DFT results

At the r2SCANh level, Cu24 P7 S16 Sb1 Se16 in Cm shows a computed band-gap energy (incl. SOC) of 1.23 eV, a crystallographic density D<sub>x</sub> of 4.97 g/cm3 and an energy relative to competing phases of 28 meV atom⁻¹. According to r2SCAN, orthorhombic Ag<sub>2</sub>CrO<sub>4</sub> has a bulk modulus B<sub>0</sub> of 66 GPa. As measured, it has a bulk modulus of 52 GPa (powder, 295 K, X-ray diffraction in a diamond-anvil cell to 3.5 GPa). At the B3LYP level, ordered Hg<sub>0.0625</sub>Zn<sub>0.9375</sub>O in Cm shows a computed band-gap energy (incl. SOC) of 2.37 eV, a crystallographic density D<sub>x</sub> of 5.93 g/cm3 and an energy relative to competing phases of 20 meV atom⁻¹. At the r2SCAN with independent particles and HSE06's gap level, Mg3 S2 Se1 in Cmc2<sub>1</sub> (gap: HSE06, wavelength: 589, thickness: 500) shows a spread in the absorption edge across light polarizations of 0.13 eV, an abs. coeff. (589 nm) of 0.00 per μm, a photovoltaic efficiency limit for an absorber thickness of 500 nm of 0.0 %, an IPA optical dielectric constant of 4.04 and an Abbe number of 22.3. At the r2SCAN+rVV10 level, Ca2MgZn3 in R-3m shows a shear modulus μ of 28 GPa and a Young's modulus of 70 GPa. At the r2SCAN level, the Ca-Ga compound Ca<sub>2</sub>Ga<sub>3</sub> in Immm shows a shear modulus μ of 31 GPa and a Young's modulus of 76 GPa. According to r2SCAN, ZnSc<sub>2</sub>S<sub>4</sub> thiospinel(111) surface has a γ<sub>surf</sub> of 0.83 J m-2. According to HSEsol, ordered Ba<sub>0.875</sub>Ca<sub>0.125</sub>As<sub>2</sub>S<sub>4</sub> in P1 has a magnetization M of 0.00 Bohr magnetons per atom. According to HSE06 with spin-orbit coupling where it matters, at 300 K, La2ZnPdO6 in R-3 has an n-type DOS effective mass m<sub>d</sub>* at the HSE06 level of 2.27 m₀. At the G₀W₀@r2SCAN, before the exciton level, silver cadmium indium sulfide (AgCdInS<sub>3</sub>) in I-42d shows a computed G0W0 band gap without excitonic effects of 1.66 eV. At the rev-vdW-DF2 level, niobium molybdenum selenide (Nb<sub>3</sub>MoSe<sub>8</sub>) in Pm shows a magnetization M of 0.00 Bohr magnetons per atom. At the r2SCAN+rVV10 level, MoCd11As24 in P2 shows an enthalpy of formation of -0.06 eV per atom.